r2SCAN+U gives La2NiO4 (Cmce) a lowest optical vibration at Γ of 65 cm⁻¹.

r2SCAN+rVV10 predicts that Ag1 Al1 Ge1 Se4 (I-4, #82) has a volume of 24.9 Å³/atom.

DFT-r2SCAN gives B2 FeRh (110) (Pm-3m, #221) an adsorption energy of O by r2SCAN of -0.514 eV.

DFT-r2SCAN predicts that Na2 Ni1 Sr6 (Fm-3m, #225) has a magnetic moment of 0.00 μB/atom.

DFT-HSE06 predicts that Cu2 K2 Sn1 Te4 (Fmm2, #42) has a theoretical band gap of 1.01 eV.

DFT-r2SCAN gives He_{i} in C1 N1 Sc4 (P2/m, #10) a binding energy of one added He atom of -1.32 eV, a volume that one added He atom takes up of 2.7 Å³ and a change of the cell's net moment with one He atom added of 0.41 μB.

r2SCAN+rVV10 gives Bi7 Pd1 S48 Sb24 (P1, #1) (remark: the magnetic order is undecided) a largest atomic moment of 0.34 μB, a magnetisation of 0.01 T and a lead of parallel spins over the best other order of 0.0 meV per magnetic atom.

HSE06+D3 gives As8Te3S9 (P-1) a volume of 22.4 Å³/atom.

r2SCANh predicts that Ag8 Ge4 S7 Se4 Te1 (P1, #1) has a magnetic moment of 0.00 μB/atom.

the study of a molecule's splitting in DFT (r2SCAN, on a path from the gas that only a learned potential relaxed) gives Pd2 Si1 Tm1 (101) (Pnma, #62) (remark: on (101)) a barrier to splitting gaseous H2S in r2SCAN of 0.00 eV.

r2SCAN, against HSE06's band edges gives F_{i} in Ca1 O11 Ta4 (P6_322, #182) a defect's acceptor level, above the valence-band top of 1.82 eV and a defect's deepest level, from the nearer band edge of 1.82 eV.

DFT-r2SCAN gives As2 Pd1 Y2 (10-12) (P6_3mc, #186) a surface energy of 1.35 J/m2.

DFT-r2SCAN predicts that Ge1 Mg1 Rh1 (P4/nmm, #129) has a shear modulus of 45 GPa and a Young's modulus of 120 GPa.

RPBE predicts that Heusler Ni2ZrGa (110) (slab: large) has an adsorption energy of NH3 by RPBE of -0.90 eV.

DFT-r2SCAN gives C1 Hf1 O1 Ta1 (Pnma, #62) (non-spin-polarized) a density of 13.91 g/cm³, a cohesive energy of 7.73 eV/atom and a states at Fermi level of 0.359 per eV per atom.

G₀W₀@r2SCAN (with r2SCAN's spin-orbit coupling added) predicts that PbIBr2 (C2/m) has a theoretical least direct gap by G0W0 with spin-orbit coupling of 3.22 eV and a theoretical excess of the least direct gap over the band gap by G0W0 with spin-orbit coupling of 0.07 eV.

DFT-r2SCAN predicts that α-NaFeO2-type KBiS2 has a theoretical band gap of 1.78 eV. Experiment gives KBiS2 (R-3m) a band gap of 1.55 eV (powder, diffuse reflectance).

DFT-r2SCAN gives Bi1 Ni2 Tm5 (I4/mcm, #140) an energy of the cheapest swap of two unlike atoms of 1.18 eV.

DFT-r2SCAN gives N3 Y1 Zr2 (110) (I4/mmm, #139) an adsorption energy of whole H2O in r2SCAN of -0.72 eV.

r2SCAN+U+rVV10 predicts that Cu1 Mn1 O4 V1 (010) (Cmcm, #63) has an ionization potential of 6.32 eV.

r2SCAN+rVV10 predicts that Ga15 Os1 Se40 (P1, #1) has a shear modulus of 14 GPa and a Young's modulus of 33 GPa.

DFT-r2SCAN gives Ba4 Hf5 O15 Sr1 (R-3m, #166) a magnetic moment of 0.00 μB/atom.

RPBE against the same mixture relaxed again gives As1 Rh2 Sn1 (P2_1/c, #14) (compare: mixture) an energy in RPBE above the mixture of its competing phases of -60 meV per atom.

r2SCAN+rVV10 gives Zr7WN8 (Fm-3m) a magnetic moment of 0.00 μB/atom.